Computed values

GGA-PBE predicts that RbZn$_{2}$AsS in I$\bar{4}$m2, no. 119 (remark: doubtful: the gap is so narrow that the bands may be crossed or inverted) has a computed smallest direct gap of 0.111 eV.
LDA gives Mg$_{3}$HgS$_{2}$Se$_{2}$ in Cm, no. 8 (on the lattice of Cd3HgS2Se2) a computed smallest direct gap of 0.913 eV.
r²SCAN gives SrPbTi$_{2}$O$_{6}$ in P4/mmm, no. 123 (+2.4% biaxial strain in the (001) plane) a computed smallest direct gap of 2.309 eV.
In the lab, Al2SiO5 (kyanite, P-1) at ambient pressure shows a band gap of 9.4 eV (300 K, normal-incidence specular reflectance). r²SCAN predicts that kyanite (Al$_{2}$SiO$_{5}$) (at 4.5 GPa) has a computed smallest direct gap of 6.996 eV.
As measured, BaTiO3 (Pm-3m) has a band gap of 3.41 eV (thermal gap from high-temperature equilibrium conductivity (above 600 C), conductivity minimum vs PO2). GGA-PBE predicts that cubic BaTiO$_{3}$ in Pm$\bar{3}$m, no. 221 has a computed smallest direct gap of 1.927 eV.
GW (G0W0@PBEsol) predicts that In$_{2}$GaAlO$_{6}$ in R3, no. 146 has a computed smallest direct gap of 3.893 eV.
GW (G0W0@PBE) predicts that HfPtSi in F$\bar{4}$3m, no. 216 has a computed smallest direct gap of 2.472 eV.
LDA gives Ga$_{6}$NP$_{5}$ in C222, no. 21 a computed smallest direct gap of 0.670 eV.
GFN1-xTB (tight binding) predicts that an ultrathin sheet of PtSSe (+1% biaxial strain in its plane) has a computed smallest direct gap of 1.308 eV.
GGA-PBE predicts that ordered Mg$_{0.75}$Zn$_{0.25}$O in R3m, no. 160 (+2% biaxial strain in the (0001) plane, other dimensions held) has a computed smallest direct gap of 2.176 eV.
HSE06@PBE gives GeSi$_{2}$C$_{3}$ in P3m1, no. 156 (on the lattice of PbSi2C3) a computed smallest direct gap of 3.974 eV.
LDA gives Bi$_{3}$InS$_{3}$Se$_{3}$ in R3m, no. 160 (-1% biaxial strain in the (001) plane) a computed smallest direct gap of 0.485 eV.
HSE06@PBE gives ordered Ag$_{2}$Se$_{0.5}$Te$_{0.5}$ in Pc, no. 7 a computed smallest direct gap of 0.513 eV.
PBE0@PBE predicts that HfGeO$_{4}$ in Cmmm, no. 65 has a computed smallest direct gap of 4.304 eV.
HSE06@PBE predicts that ordered GaSe$_{0.75}$S$_{0.25}$ in P3m1, no. 156 has a computed smallest direct gap of 1.682 eV.
HSE06@PBE predicts that WMoSe$_{2}$Te$_{2}$ in P$\bar{6}$m2, no. 187 (+2.25% uniaxial strain along [1-100], other dimensions held) has a computed smallest direct gap of 1.040 eV.
PBE0@PBE predicts that Ge3N4 in I-43d has a computed smallest direct gap of 4.226 eV.
HSE06@PBE gives Ba$_{2}$HfO$_{4}$ in I4/mmm, no. 139 (-3% uniaxial strain along [001], other dimensions held) a computed smallest direct gap of 5.278 eV.
Measurements on LiCl (Fm-3m) find a band gap of 9.4 eV (NaCl structure). LDA gives rock-salt LiCl in Fm$\bar{3}$m, no. 225 a computed smallest direct gap of 6.597 eV.
HSE06@PBE predicts that ordered RbCl$_{0.5}$Br$_{0.5}$ in P4/mmm, no. 123 (+3% biaxial strain in the (001) plane) has a computed smallest direct gap of 5.180 eV.
GW (G0W0@LDA) gives CaZrO$_{3}$ in P4mm, no. 99 a computed smallest direct gap of 5.666 eV.
As measured, unstrained CaF2 (fluorite, Fm-3m) has a smallest direct gap of 11.7 eV (single crystal, Γ15-Γ1 interband transition, above exciton peak, reflection spectra). GW (G0W0@PBE) predicts that fluorite CaF$_{2}$ (-0.75% uniaxial strain along [110]) has a computed smallest direct gap of 10.84 eV.
HSE06@PBE predicts that ZnAl$_{2}$O$_{4}$ spinel in Fd$\bar{3}$m, no. 227 has a computed smallest direct gap of 5.949 eV.
Experiment gives CdF2 (Fm-3m) at ambient pressure a smallest direct gap of 8.7 eV. HSE06@PBE gives CdF$_{2}$ in P4$_{2}$/mnm, no. 136 (at 2.5 GPa) a computed smallest direct gap of 4.819 eV.